Simulation summary

According to PBEsol, tetragonal NiAl7Pd6Pt2La4 in P-42m (far configuration) has an electronic density of states near the Fermi level (within about 0.4 eV) of 0.716 states/eV per atom.
At the rVV10 level, a two-dimensional (2D) nanosheet of monoclinic ZrHfS2Te2 in P2/m (number of layers: 1) shows a ΔEf of -1.12 eV per atom.
At the PBEsol level, a (0 0 1)-oriented surface of cubic Ta3Ga2N (tantalum gallium nitride) in P4132 (d_slab = 3.5 Å) shows an E_vac − EF of 4.04 eV.
At the r²SCAN+rVV10 level, a (1 0 0)-oriented surface of tetragonal Y-Ti-Co compound YTi2Co2 in I4/mmm (d_slab = 8.2 Å) shows a surface energy of 2.15 J/m^2.
According to HISS, a (11-20)-oriented surface of rhombohedral Ba-Rh-Ni compound Ba2RhNi in R3m (d_slab = 4.2 Å) has an E_vac − EF of 2.43 eV.
At the AM05 level, an antimony-for-tellurium substitution (SbTe) (next to 3 Cd and 1 Hg) in monoclinic MgCd2Hg4Te7 (magnesium cadmium mercury telluride) in Cm (on 1 of 21 sublattice sites) (remark: doubtful: it includes the strain energy of another functional's geometry) shows a substitution energy E_sub of 1.29 eV.
According to PBEsol, a fluorine-for-oxygen substitution (FO) (site 3 of 3) in rhombohedral CuInO3 (copper indium oxide) in R3m (on 1 of 21 sublattice sites) has an electronic density of states near the Fermi level (within about 0.4 eV) of 0.458 states/eV per atom.
According to PBEsol, Ir3NiB3 in R-3 has an electronic density of states near the Fermi level (within about 0.4 eV) of 0.361 states/eV per atom.
When undoped SnS2 (berndtite, P-3m1) is measured, the band gap is 2.1 eV. At the rev-vdW-DF2 level, Se substituting for Sn in SnS2 in I41/amd (1 in 8) shows a calculated widest band gap in the vicinity of the Fermi level of 0.733 eV and a calculated energy gap between occupied and unoccupied states of 0.733 eV.
In the lab, TaCo2Al (Fm-3m) shows an ordered moment of 0.75 μB (for Co). According to HSE06, cubic Ta-Co-Al compound TaCo2Al in Fm-3m has an electronic density of states near the Fermi level (within about 0.4 eV) of 0.186 states/eV per atom, a spin polarization ratio near the Fermi energy of 54.24 % and a largest local spin magnetic moment μ_spin of 1.374 Bohr magnetons.
According to MACE-MPA-0 (machine-learned potential), a (0 1 0)-oriented surface of monoclinic BaScAuS3 (barium scandium gold sulfide) in P21/m (d_slab = 5.9 Å) has a surface energy of 0.59 J/m^2.
At the PBEsol level, the (110) surface of AuCu in Pm-3m (10.8 Å film) shows an electronic density of states near the Fermi level (within about 0.2 eV) of 0.341 states/eV per atom.
At the r²SCAN level, triclinic Al2Ga3InP3Sb2As in P1 shows an average distance d_avg from Ga to the 4 nearest atoms of 2.488 Å.
According to PBEsol, orthorhombic Ti-Ta-Nb-Mo compound TiTaNbMo6 in Fmm2 has an electronic density of states near the Fermi level (within about 0.4 eV) of 0.707 states/eV per atom.
At the r²SCAN level, the (110) surface of MgZrN2 in I41/amd (11.0 Å film) shows an EA of 2.73 eV.
According to HSE06, Sc2HfIr2 in P-3m1 has an electronic density of states near the Fermi level (within about 0.4 eV) of 0.516 states/eV per atom.
According to r²SCAN+D3(BJ), monoclinic OsHCl6 in C2/m (remark: doubtful) has an electron effective mass m* of 1.52 m_e.
According to HSE06+D3(BJ), a two-dimensional (2D) nanosheet of tetragonal UNI in P4/nmm (number of layers: 2) has a largest local spin magnetic moment μ_spin of 1.620 Bohr magnetons.
At the OFR2 level, an antimony-for-sulfur substitution (SbS) (site 2 of 4) in hexagonal Ta2WMoS8 (tantalum tungsten molybdenum sulfide) in P-6m2 (3.12% Sb doping) shows an electronic density of states near the Fermi level (within about 0.4 eV) of 0.439 states/eV per atom.
At the vdW-DF-cx level, the (11-20) surface of MgZnSSe in R3m (4.0 Å film) shows an EA of 2.96 eV.
At the rVV10 level, a chlorine-for-selenium substitution (ClSe) (site 2 of 4) in monoclinic BiSb3Se4Te2 in Cm (on 1 of 12 sublattice sites) shows a substitution energy E_sub of -0.50 eV.
At the r²SCAN level, a neutral niobium vacancy (VNb) (next to 8 Nb) in tetragonal Nb-Mo compound Nb3Mo in P4/mmm (Mo-rich limit, 32-atom supercell) shows an E_f of 2.51 eV.
At the r²SCAN level, post-perovskite RhCaO3 shows a calculated band-gap energy of 0.00 eV.
According to rigid-ion Morse (force field), monoclinic Zn4Si3GeO12 in Cm has a volume per atom of 12.6 Å^3/atom.
At the r²SCAN+D3(BJ) level, a neutral iodine vacancy (Vac_I) in trigonal ZrVI6 (zirconium vanadium iodide) in P-31m (pure-element reservoirs, 24-atom supercell) (remark: not the ground state) shows an E_f of 2.69 eV.
At the PBEsol level, a (1 0 0)-oriented surface of orthorhombic Au-Cu-In compound Au3CuIn in Pmmn (d_slab = 8.3 Å) shows an E_vac − EF of 4.63 eV.
At the r²SCAN level, a (1 1 0)-oriented surface of tetragonal Nb-W-Mo compound Nb3W4Mo in P4mm (d_slab = 11.2 Å) shows an electronic density of states near the Fermi level (within about 0.2 eV) of 0.703 states/eV per atom.
According to optPBE-vdW, orthorhombic SrCu2O3 (strontium copper oxide) in Cmmm has an electronic density of states near the Fermi level (within about 0.4 eV) of 0.308 states/eV per atom.
At the HSE06 level, monoclinic GaAlP2 (gallium aluminum phosphide) in P21/m shows a ΔEf of -0.40 eV per atom.
According to r²SCAN, a neutral niobium vacancy (VNb) (site 2 of 2) in triclinic TiNb4WC4 (titanium niobium tungsten carbide) in P-1 (pure-element reservoirs, 30-atom supercell) has an E_f of 4.16 eV.
According to BEEF-vdW, a neutral arsenic vacancy (VAs) in tetragonal BaNbAs (barium niobium arsenide) in P4/nmm (pure-element reservoirs, 48-atom supercell) (remark: doubtful: it includes the strain energy of another functional's geometry) has an E_f of 4.22 eV.
At the EAM (force field) level, hexagonal Ag-Cu compound Ag3Cu in P-6m2 shows a min. optical phonon freq. at Γ (imag. as negative) of 55.38 1/cm.